Calculated properties

[DFT-PBEsol] NaIO2F2 (Cmcm, No. 63), +2.4% biaxial strain in the (010) plane: strain energy = 3.680 meV per atom, average of the two in-plane principal stresses (tension taken as positive) = 1.846 GPa
[DFT-PBE] Ga2O3 (P-3m1): c33 = 6.91 GPa, c44 = 8.14 GPa
[DFT-PBE] InKCs2I6 (Fm-3m, No. 225), +1.2% biaxial strain in the (001) plane (remark: doubtful): m_h* (harmonic average over directions) = 1.247 mₑ
[PBE+D3(BJ)] CdCl2-type magnesium chloride: c33 = 23.85 GPa, c44 = 5.32 GPa, Poisson's ratio (Hill) = 0.259
[PET-OMat-S (machine-learned potential)] GaInAsBi (P3m1, No. 156), -1% biaxial strain in the (11-20) plane: atomic volume = 31.2 Å³/atom
[DFT-r2SCAN] TiSi2GeO8 (P-1, No. 2), on the lattice of SnSi2GeO8 (remark: doubtful): conduction-band effective mass = 2.38 mₑ
[MACE-MPA-0 (machine-learned potential)] Ti5Mo2C3N4 (Cm), -1.5% biaxial strain in the (001) plane: strain energy = 9.048 meV per atom, average of the two in-plane principal stresses (tension taken as positive) = -10.03 GPa
[DFT (LDA)] ZrSSe (P3m1): bulk modulus B_0 = 39 GPa
[PET-MAD-S 1.6 (machine-learned potential)] GaSc5Y2N8 (P4/mmm, No. 123) (remark: without LO-TO splitting): highest Γ-point phonon frequency = 642 1/cm
[DFT-PBEsol] cobalt (Co) (Fm-3m, No. 225): net magnetization = 1.63 μB per atom; vs experiment: saturation moment per atom = 1.7 μB (fcc, approximate value)
[SCAN] alpha-tungsten, -2% biaxial strain in the (001) plane: calculated band gap = 0.00 eV; vs experiment: unstrained W (Im-3m): band gap = 0 eV (a metal, no gap)
[DFT-PBE] θ-Ga2Cu: electronic DOS in a window of about ±0.2 eV centered on the Fermi energy = 0.285 states/eV per atom, average electron speed at the Fermi level = 10.36 10⁵ m/s
[DFT-PBEsol] Au4CoIn2Sn (Pmm2): enthalpy of formation = 0.03 eV/atom
[PET-OMat-S (machine-learned potential)] CuCoRu2 (Pmm2, No. 25): bulk modulus B_0 = 202 GPa
[DFT (LDA)] GaFe2As (P21, No. 4): unit cell dimension a = 4.541 Å, b lattice parameter = 4.540 Å, lattice parameter c = 4.587 Å, calculated density = 9.008 g/cc, average nearest-neighbor distance = 2.306 Å, angle β between the conventional lattice vectors a and c = 92.23 degrees
[DFT-PBE] ZrNb2O6 (Immm, No. 71), -1.5% biaxial strain in the (001) plane (remark: doubtful): strain energy = 5.671 meV per atom
[DFT-PBEsol] GdNaSSe (R3m, No. 160), +3% biaxial strain in the (0001) plane, other dimensions held: average nearest-neighbor distance = 2.880 Å, minimum first-shell coordination distance d_min of Na = 3.035 Å, distance from sodium to the furthest atom in its first coordination sphere = 3.050 Å
[DFT-PBEsol] beta-Si3N4 (P63/m), +2% biaxial strain in the (10-10) plane: conduction-band effective mass = 0.50 mₑ; vs experiment: Si3N4 (amorphous): electron mass = 0.5 m_e (film, approximate value)
[DFT-PBEsol] BaPbZr2O6 (Amm2): conduction-band effective mass = 0.62 mₑ
[PBE+SOC] cubic rubidium lead iodide: calculated band gap = 0.19 eV
[DFT-r2SCAN] AlLuLa2O6 (C2/m, No. 12), -1.2% uniaxial strain along [010]: conduction-band effective mass = 1.10 mₑ
[DFT-r2SCAN] Cr3V4NaO12 (P1, No. 1): net magnetization = 0.75 μB per atom
[DFT (LDA)] CoFeB2 (I-4m2, No. 119), -1.5% biaxial strain in the (001) plane: electronic DOS in a window of about ±0.2 eV centered on the Fermi energy = 0.612 states/eV per atom, DOS spin polarization near E_F = -41.70 %, largest on-site spin moment = 1.405 μ_B
[DFT-r2SCAN] Sb2SeTe2, 2D form (remark: doubtful): VBM depth below vacuum = 5.57 eV
[DFT-PBEsol] Ni4ScY3Sb4 (P-43m, No. 215): atomic volume = 20.0 Å³/atom
[DFT (LDA)] Ta7ZrSi8 (Pmmm, No. 47): electronic DOS in a window of about ±0.4 eV centered on the Fermi energy = 0.408 states/eV per atom
[PET-MAD-S 1.6 (machine-learned potential)] thortveitite-type lutetium pyrosilicate: atomic volume = 12.5 Å³/atom; vs experiment: volume = 12.51 Å³/atom (293 K, diffraction)
[HSE06@PBE] Sr2OCl2 (Cmmm, No. 65), on the lattice of Sr2OBr2: calculated band gap = 4.87 eV
[DFT-PBE] NaMgAs (P4/nmm), +1.5% uniaxial strain along [001], other dimensions held (remark: without LO-TO splitting): highest Γ-point phonon frequency = 301 1/cm
[PBE+D3(BJ)] ScSbSe2Te (R3m), +1.6% biaxial strain in the (0001) plane: strain energy = 3.557 meV per atom, average of the two in-plane principal stresses (tension taken as positive) = 1.405 GPa
[GLLB-SC] BiAgK2 (Cmcm, No. 63), -0.75% uniaxial strain along [100]: m_h* (harmonic average over directions) = 1.685 mₑ
[DFT-PBEsol] Mn2CoNi (Pmmm): atomic volume = 10.6 Å³/atom